tetragonal TmAgTe2: theory against experiment

### Density
| source | value | notes |
|---|---|---|
| r²SCAN0 | 7.64 g/cm³ | calculated |
| r2SCAN | 7.63 g/cm³ | calculated |
| r²SCAN+rVV10 | 7.76 g/cm³ | calculated |
| PBEsol | 7.854 g/cm³ | calculated |
| HSEsol | 7.94 g/cm³ | calculated |
| experiment | 7.78 g/cm³ | tetragonal, AgGdTe2 type, X-ray |

### Lattice constant c
| source | value | notes |
|---|---|---|
| PBEsol | 4.621 Å | calculated |
| experiment | 4.526 Å | low-temperature tetragonal, powder XRD |
| experiment | 4.53 Å | polycrystal, powder XRD |